DFT results

According to HSEsol, the (0001) surface of trigonal tellurium (#152) (thickness t = 9.9 Å) has a work function of 4.70 eV. Measurements on Te (hexagonal, P3121) find a work function of 4.95 eV.
At the r²SCANh level, In2PAs (P-4m2) shows a calculated widest gap near the Fermi level of 1.187 eV and a calculated gap between filled and empty levels of 1.187 eV.
At the PBE level, the neutral nitrogen self-interstitial in ZrSi$_5$N$_8$ (#82) (28-atom simulation cell) shows a net spin moment of the cell of 1 μB and a largest spin moment on one atom of 0.189 μB.
At the HSE06@PBE level, tetragonal zirconium dioxide shows a calculated band gap of 6.12 eV. When it is measured, the band gap is 5.8 eV (tetragonal).
According to LDA, the (0001) surface of Y2O3 (R-3c) (5.0 Å film) has a surface energy of 1.66 J/m². Measurements on Y2O3 (cubic, Ia-3) find a mean surface energy of 1.66 J/m² (surface enthalpy).
According to PBEsol, Mn$_3$NiTi$_2$O$_8$ (#166) (remark: not the ground state) has a formation energy of -2.00 eV per atom.
At the PBEsol level, neutral antisite phosphorus on the lutetium sublattice in zircon-type lutetium phosphate (36-atom simulation cell) shows a mean outward shift of the defect site's first shell of neighbours of 0.008 Å and a largest shift of a host atom of 0.277 Å.
According to PBE, nickel(II) sulfide (NiS) (#131) has a lattice constant a of 3.333 Å and a lattice constant c of 5.764 Å.
According to PBEsol, FeB-type titanium monosilicide (#62) has a lattice constant a of 6.463 Å, a lattice constant b of 3.624 Å and a lattice constant c of 4.968 Å. In experiments on TiSi (Pnma), a = 6.55, b = 3.64, c = 4.99 Å (published cell of synthetic TiSi, on the paper's own axes).
According to HSE06@PBE, a sheet of WSSe (R3m) (3 layers) (remark: doubtful) has an ionization energy of 5.79 eV.
At the PET-OMAD-S (machine-learned potential) level, a free-standing 2D crystal of BiSbTe$_3$ shows a mean in-plane Young's modulus of the sheet of 39.21 N/m.
According to PBE, a slab cut parallel to the (110) plane of niobium (Nb) (about 12 Å thick, with vanadium in place of the outermost niobium) has a work function of 3.81 eV.
According to PBE, AuCu$_3$Sn$_4$ (#164) has a volume of 20.4 Å³ per atom.
According to HSE06@PBE, nitrogen on the oxygen site (site 2 of 4) in ZrSi$_3$O$_8$ (#5) (on 1 of 16 sublattice sites) has a calculated widest gap near the Fermi level of 3.108 eV, a calculated gap between filled and empty levels of 2.673 eV, a net spin moment of the cell of 1 μB and a largest spin moment on one atom of 0.282 μB.
At the PBE level, the (10-10) surface of delta-AuSn (thickness t = 3.8 Å) shows a density of states within about 0.2 eV of the Fermi level of 0.662 states/eV per atom.
According to PBEsol, a neutral vacant nitrogen site (next to 6 Sc) in ScAlN$_2$ (#166) (32-atom supercell, referenced to the pure elements) (remark: doubtful: it includes the strain energy of another functional's geometry) has a formation energy of 4.40 eV.
At the SCAN level, a neutral vacant zirconium site in ZrNbO$_4$ (#115) (24-atom supercell, referenced to the pure elements) (remark: doubtful: it includes the strain energy of another functional's geometry) shows a formation energy of 4.84 eV.
At the WC level, Sn$_3$PtSe$_7$S (#8) shows a calculated band gap of 0.28 eV.
According to MACE-MPA-0 (machine-learned potential), the (010) surface of CoFe (#65) (thickness t = 12.1 Å) has a surface energy of 2.35 J/m².
At the vdW-DF-cx level, neutral oxygen in an interstitial position in PtSeS (#156) (36-atom supercell, referenced to the pure elements) (remark: doubtful: it includes the strain energy of another functional's geometry) shows a formation energy of 0.11 eV.
According to MACE-MPA-0 (machine-learned potential), PdNiGe (#31) has a lowest optical phonon at the zone centre (negative if imaginary) of 62.59 cm⁻¹.
At the PBE+D3 level, neutral antisite aluminum on the magnesium sublattice in MgGaAlO$_4$ (#74) (28-atom supercell, referenced to the pure elements) (remark: doubtful: it includes the strain energy of another functional's geometry) shows a formation energy of 2.12 eV.
At the PBE level, the (100) surface of stishovite (SiO2) (P42/mnm) (10.5 Å film) (remark: doubtful: it includes the strain energy of another functional's geometry) shows a surface energy of 0.97 J/m². When SiO2 (amorphous) is measured, the mean surface energy is 0.26 J/m² (siloxane (Si-O-Si) surface).
According to r²SCAN+rVV10, Mo4SSeTe6 (Pm) has a calculated widest gap near the Fermi level of 0.503 eV and a calculated gap between filled and empty levels of 0.503 eV.
According to PBEsol, a neutral Sc vacancy (site 1 of 2) in Sc3InN4 (I4/mmm) (32-atom cell) has a mean outward shift of the defect site's first shell of neighbours of 0.136 Å and a largest shift of a host atom of 0.171 Å.
According to PET-MAD-S 1.6+D3(BJ) (machine-learned potential), ScInN$_2$ (#12) has a bulk modulus of 199 GPa.
According to PBE, lutetium oxychloride (LuOCl) (#129) has a highest zone-centre vibration of the computed cell of 637.5 cm⁻¹.
According to PBE, Al$_2$AsSb (#8) has a calculated widest gap near the Fermi level of 1.036 eV and a calculated gap between filled and empty levels of 1.036 eV.
At the GFN1-xTB (tight binding) level, cobalt on the silicon site (next to 2 Ge and 2 Si) in Si$_2$CGe (#25) (on 1 of 16 sublattice sites) shows a density of states within about 0.4 eV of the Fermi level of 0.223 states/eV per atom.
According to LDA, a free-standing 2D crystal of Ga$_2$TeSe (#160) (3-layer) (remark: doubtful) has an electron affinity of 4.07 eV.
According to PBE, the (110) surface of tantalum diarsenide (TaAs$_2$) (#12) (thickness t = 9.5 Å) has a work function of 5.02 eV.
According to rev-vdW-DF2, neutral antisite aluminum on the copper sublattice (site 2 of 3) in PtCu$_3$Al$_6$ (#156) (30-atom simulation cell) has a density of states within about 0.4 eV of the Fermi level of 0.267 states/eV per atom.